Simulation summary

LAK predicts that PdSn [Pnma] (-2% biaxial strain in the (100) plane) has a calculated band gap of 0.00 eV. In experiments on unstrained PdSn (B31, Pnma), the band gap is 0 eV (a metal, no gap). r2SCAN gives ZrS2 [Fm-3m] (remark: doubtful: the gap is so narrow that the bands may be crossed or inverted) a calculated band gap of 0.13 eV. Measurements on ZrS2 (phase not stated) find a band gap of 1.68 eV (single crystal, 298 K, indirect, E perpendicular to c, optical transmission). PBE0 gives Si2GeSn [#25] (remark: doubtful: the step to a band edge, which was taken from another method's bands, may not hold here) a calculated band gap of 1.29 eV. LDA predicts that Mn2CuAl [Pmmm] has a calculated band gap of 0.00 eV. PBEsol+D3 predicts that BiTe2 [#12] has a calculated band gap of 0.25 eV. PBE predicts that Sc2GaN3 [Immm] has a calculated band gap of 0.86 eV. r²SCAN+D4 gives trigonal Te [#152] (+2% biaxial strain in the (0001) plane, other dimensions held) a calculated band gap of 0.45 eV. Experimentally, unstrained Te (P3221) has a band gap of 0.33 eV. r2SCAN predicts that NbW2Si6 [#69] (+2% uniaxial strain along [001]) has a calculated band gap of 0.00 eV. LDA gives δ-NbN (at 10 GPa) a calculated band gap of 0.00 eV. Experiment gives NbN (Fm-3m) at ambient pressure a band gap of 0 eV (a metal, no gap). PBE0@PBE gives SnS2 [#227] a calculated band gap of 2.67 eV. When SnS2 (CdI2 type, berndtite, P-3m1) is measured, the band gap is 2.2 eV. GW (G0W0@PBE) gives Al2AsSb [R3m] (remark: doubtful: the k-mesh, or the interpolation on it, may be too coarse) a calculated band gap of 1.15 eV. r2SCAN gives 2H-WSe2 [#194] (-3.6% uniaxial strain along [0001]) a calculated band gap of 0.80 eV. Experiment gives unstrained WSe2 (2H, P63/mmc) a band gap of 1.2 eV (bulk, indirect). HSE06 gives KBaSnBiO6 [F-43m] (at 12 GPa) a calculated band gap of 0.23 eV. rev-vdW-DF2 gives PaN [#186] a calculated band gap of 0.00 eV. GFN1-xTB (tight binding) predicts that NbMo2S3Se3 [#156] (remark: doubtful: it relaxed to a cell whose proportions differ from the given one's by over 8%) has a calculated band gap of 0.00 eV. PBE0@PBE gives In4Se3S [#156] a calculated band gap of 1.75 eV. PBEsol gives Cd4GeSiO8 [#156] a calculated band gap of 1.02 eV. PBEsol predicts that MgZnSnO4 [#74] (+3% biaxial strain in the (001) plane, other dimensions held) has a calculated band gap of 1.29 eV. r²SCAN0+SOC gives Cd2SeTe [#160] a calculated band gap of 1.58 eV. HSE06 gives Ti6ZnSn [#187] (-0.5% biaxial strain in the (11-20) plane) a calculated band gap of 0.00 eV. HSE03 gives a sheet of InGaTe2 a calculated band gap of 1.96 eV. PBE0@PBE gives Cs2HgF4 [#139] a calculated band gap of 4.65 eV. rSCAN gives InAlO3 [#161] a calculated band gap of 3.08 eV. LAK predicts that TiWO5 [#38] (remark: doubtful: so small a gap may close between the k-points) has a calculated band gap of 0.08 eV. HSE06 gives InB3As4 [#215] a calculated band gap of 0.48 eV. PW91 gives NaSn2 [#69] a calculated band gap of 0.00 eV. B3LYP predicts that rocksalt YN [#225] (-1.6% uniaxial strain along [110]) has a calculated band gap of 1.56 eV. Experimentally, unstrained YN (Fm-3m) has a band gap of 1.5 eV. HSE06@PBE predicts that Ba2HfZrO6 [#123] has a calculated band gap of 5.17 eV. PBEsol gives ScAlN2O8 [#5] a calculated band gap of 3.88 eV. rSCAN gives L12 TiZn3 [#221] a calculated band gap of 0.00 eV. r2SCAN gives VWGe2Si2 [#123] (-1% biaxial strain in the (001) plane) a calculated band gap of 0.00 eV. PBEsol predicts that KScZr2O6 [#25] (at 12 GPa) has a calculated band gap of 3.57 eV.